Simulation summary

At the r²SCAN level, SrMnHf₂S₆ (C2/m, no. 12) shows a shear modulus μ of 26 GPa and a Young's modulus of 66 GPa.
According to r²SCAN, beta1-Cu₃Al (Fm-3m, no. 225) has a net magnetization of 0.00 μB/atom.
At the r²SCAN level, BaTa₂O₆ (Fm-3m, no. 225) shows a cell volume per atom of 14.1 Å³/atom.
As measured, MnSi0.5Ge0.5 (alloy, B20 cubic chiral, P213) has a saturation moment per atom of 0.5 μB (high-field magnetization). At the r²SCAN level, Mn2GeSi (P21) shows a largest atomic magnetic moment of 2.38 μB, a μ_0M_s of 0.98 T, an absolute spin polarisation at the Fermi level of 32 % and an E(lowest non-FM order) − E(FM) of 28 meV per magnetic atom.